DFT results

Q: What does EAM (force field) give for monoclinic Fe2Pt3Ni7 (C2/m)?
A: The shear modulus (Hill average) is 61.82 GPa, the Young's modulus (Hill average) is 168.0 GPa, the Poisson's ratio (Hill average) is 0.359, the longitudinal speed of sound in a polycrystal is 4.601 km/s, the transverse speed of sound in a polycrystal is 2.156 km/s and the elastic Debye temperature is 319.9 K.

Task: estimate the PBEsol result for orthorhombic LaY2O4 (Cmcm) (ε_biax = -1.5% in the (001) plane).
Answer: volume 14.2 Å³/atom

Q: What does HSE06 give for MnPt2Co3 (C2/m) (-0.75% uniaxial strain along [010]) (remark: doubtful: the cell isn't fully relaxed)?
A: The calculated band gap is 0.00 eV.

Q: What does r²SCANh give for tetragonal PbGeSi4N8 (I-4) ([100]–[001] shear strain: +4.5%)?
A: The calculated band gap is 3.03 eV.

Task: estimate the optB88-vdW result for orthorhombic Zr2MnIr2CuAl2 (Fmm2).
Answer: density of states within about 0.4 eV of the Fermi level 0.531 states/eV per atom

Q: What does HSE06+D3(BJ) give for rhombohedral ZnS2C2Se6F6 (R-3) (4 GPa) (remark: doubtful)?
A: The calculated band gap is 0.28 eV.

Q: What does OFR2 give for NbMo2S3Te2Se (Cm)?
A: The density of states within about 0.2 eV of the Fermi level is 0.338 states/eV per atom.

Task: estimate the PET-OMat-S (machine-learned potential) result for monoclinic MgV2P2O10 (C2/m) (under uniaxial strain of +2% in the [010] direction).
Answer: volume 12.3 Å³/atom

Q: What does MACE-MPA-0 (machine-learned potential) give for rhombohedral FeCo4Ga3 (R-3m)?
A: The elastic constant C44 is 76.16 GPa, the Poisson's ratio (Hill average) is 0.302, the longitudinal speed of sound in a polycrystal is 5.895 km/s, the transverse speed of sound in a polycrystal is 3.142 km/s and the elastic Debye temperature is 457.6 K.

Q: What does MEAM (force field) give for orthorhombic VPd2 (Immm) (ε_biax = -2% in the (010) plane)?
A: The volume is 14.3 Å³/atom.
Experiment gives unstrained VPd2 (Immm) a volume of 14.18 Å³/atom (diffraction).

Task: estimate the PBEsol result for orthorhombic CoPdNi (Imm2) (ε_biax = -0.8% in the (001) plane).
Answer: lattice constant a 2.569 Å, lattice constant b 3.510 Å, lattice constant c 7.861 Å, density 10.50 g/cm³, mean distance to the nearest neighbour 2.492 Å and shortest distance from Co to its first shell of neighbours 2.467 Å

Task: estimate the PBEsol result for NiIn2O4 spinel (spins antiparallel between neighbouring (001) planes).
Answer: largest spin moment on one atom 1.543 μB and energy relative to the ferromagnetic start 1.19 meV per Ni atom

Task: estimate the evGW@r²SCAN result for sulvanite-type Cu3TaS4 (remark: doubtful: the step to a band edge, which was taken from another method's bands, may not hold here).
Answer: calculated smallest direct gap 3.339 eV

Task: estimate the r²SCAN result for orthorhombic Lu2S3 (Pnma).
Answer: longest distance from S to its first shell of neighbours 2.806 Å

Q: What does PBEsol give for Ag2AuIn4 (C2/m) (remark: without LO-TO splitting)?
A: The highest zone-center phonon frequency is 162 cm-1.

Task: estimate the PBEsol result for orthorhombic Si5GeC4 (Imm2) (under uniaxial strain of +2% in the [100] direction).
Answer: density of states within about 0.2 eV of the Fermi level 0.093 states/eV per atom, energy relative to the unstrained cell 1.775 meV/atom and uniaxial stress, positive in tension 2.139 GPa

Task: estimate the PBEsol result for trigonal InGa2Al3As6 (P3m1).
Answer: elastic Debye temperature 326.4 K

Task: estimate the HSE06+D3(BJ) result for trigonal NbPt4Se8Te2 (P3m1) (+2.4% biaxial (0001) strain at constant perpendicular cell length).
Answer: density of states within about 0.4 eV of the Fermi level 0.242 states/eV per atom

Task: estimate the WC result for FePtCu (Imm2) (spins 120° spiral).
Answer: net magnetic moment 0.00 μB/atom

Q: What does MS-B86bl give for rhombohedral HfNb3O8 (R-3m)?
A: The density of states within about 0.4 eV of the Fermi level is 0.795 states/eV per atom.

Q: What does PBEsol+SOC give for orthorhombic CoAgCuAl (Pmmm)?
A: The density of states within about 0.2 eV of the Fermi level is 0.530 states/eV per atom.

Q: What does r²SCAN give for tetragonal Ge9Si (I-4)?
A: The mean electron effective mass is 0.12 m_e.

Q: What does mBEEF give for tetragonal CsFeSb (P4/nmm) (4 GPa)?
A: The volume is 28.2 Å³/atom.

Q: What does PBEsol give for BaRh3Ni2 (P6/mmm) (remark: without LO-TO splitting)?
A: The highest zone-center phonon frequency is 274 cm-1.

Q: What does HSE06+D3(BJ) give for monoclinic Br (C2/m) (6 GPa)?
A: The calculated band gap is 0.56 eV.

Q: What does B3LYP give for cubic SnTiF6 (Fm-3m)?
A: The onset of strong absorption (10 per μm) is 5.788 eV, the reflectance at 589 nm is 5.402 %, the refractive index at 589 nm is 1.606, the extinction coefficient at 589 nm is 0.000, the refractive index at 193 nm is 2.058 and the extinction coefficient at 193 nm is 1.177.

Task: estimate the PBEsol result for tetragonal Hf2Cu2PbSiAs2 (P-4m2).
Answer: density of states within about 0.2 eV of the Fermi level 0.133 states/eV per atom, shear modulus (Hill average) 67.58 GPa, Young's modulus (Hill average) 172.0 GPa, elastic constant C11 219.2 GPa, elastic constant C12 88.59 GPa and elastic constant C13 86.39 GPa

Task: estimate the LDA result for rhombohedral YOI (R-3m) (+2.4% biaxial (0001) strain at constant perpendicular cell length).
Answer: mean electron effective mass 1.30 m_e

Q: What does HSE06 give for monoclinic Zn3Cd5S8 (Pm)?
A: The calculated band gap is 2.43 eV.

Task: estimate the BLYP result for monoclinic Sr2Ag2ZrSe4S (Cm) (remark: doubtful: it includes the strain energy of another functional's geometry).
Answer: formation energy -1.36 eV/atom

Q: What does PBEsol give for rhombohedral K3TaSeTe3 (R3m) (under uniaxial strain of +0.5% in the [0001] direction)?
A: The mean electron effective mass is 0.94 m_e.

Q: What does PET-OMAD-S+D3(BJ) (machine-learned potential) give for trigonal Rb3Cl2Br (P-3m1)?
A: The volume is 34.5 Å³/atom.